When substitutional lead on the indium site (PbIn) (next to 2 P and 2 Sb) in As1 In4 P1 Sb2 (#115) (1 out of 16) is calculated with hybrid DFT (HSE06), the computed gap between filled and empty levels is 0.000 eV.
We ran DFT (r2SCAN) on the Mn1 O6 Sr2 Te1(100) surface (#87) (8.4-Å-thick slab) (remark: not the ground state) and found that its computed band gap is 0.00 eV.
When the (0001) surface of Te (P3121) (9.9 Å film) is calculated with PBEsol+D3(BJ), the work function is 4.62 eV. Experimentally, Te (P3121) has a work function of 4.95 eV.
We ran r2SCAN+D3(BJ) on the (11-20) surface of KYO2 (P63/mmc) (5.1 Å film) and found that its computed band gap is 2.16 eV.
When substitutional arsenic on the phosphorus site (AsP) in B2 Mo5 P1 (#69) (1 out of 4) is calculated with hybrid DFT (HSE06), the density of states within about 0.4 eV of the Fermi level is 0.508 states/eV per atom.
When the (010) surface of NbFeGe (Pnma) (7.6 Å film) is calculated with r2SCAN+rVV10, the density of states within about 0.2 eV of the Fermi level is 0.581 states/eV per atom, the spin polarisation near the Fermi level is -3.10 % and the largest spin moment on one atom is 2.990 μB.
We ran MS1 on Zr3TiN4 (C2/m) and found that its density of states within about 0.4 eV of the Fermi level is 0.370 states/eV per atom.
We ran DFT (LDA) on F12 Hg2 Mn1 Tc1 (#12) (remark: doubtful) and found that its net magnetic moment is 0.19 μB/atom.
When the Co1 Cr2(110) surface (#139) (8.5-Å-thick slab) is calculated with DFT-PBEsol, the computed band gap is 0.00 eV.
When HfTiMoPd (P4mm) is calculated with hybrid DFT (HSE06), the computed band gap is 0.00 eV.
We ran DFT-PBEsol on a neutral magnesium monovacancy (VMg) in Ba2 Mg1 O1 Sr1 (#123) (calculated in a cell of 30 atoms) and found that its density of states within about 0.4 eV of the Fermi level is 0.815 states/eV per atom.
We ran r2SCAN-L on Nb4CuGaC2 (P-6m2) (remark: doubtful: it includes the strain energy of another functional's geometry) and found that its formation energy is -0.43 eV/atom.
We ran hybrid DFT (HSE06) on substitutional iridium on the tungsten site (IrW) in Al1 O4 W1 (#12) (1 out of 6) and found that its substitution energy is 4.33 eV.
We ran LMBJ on a neutral selenium monovacancy (VSe) (site 1 of 2) in Bi1 In1 Se2 (#160) (calculated in a cell of 28 atoms) and found that its computed widest gap near the Fermi level is 0.276 eV and its computed gap between filled and empty levels is 0.276 eV.
When InGa4As2Sb3 (I-4m2) is calculated with MACE-MPA-0 (machine-learned potential), the volume is 28.4 Å³/atom.
We ran DFT (r2SCAN) on substitutional gallium on the germanium site (GaGe) in Br2 F1 Ge1 Rb1 (#11) (1 out of 6) and found that its substitution energy is 0.18 eV.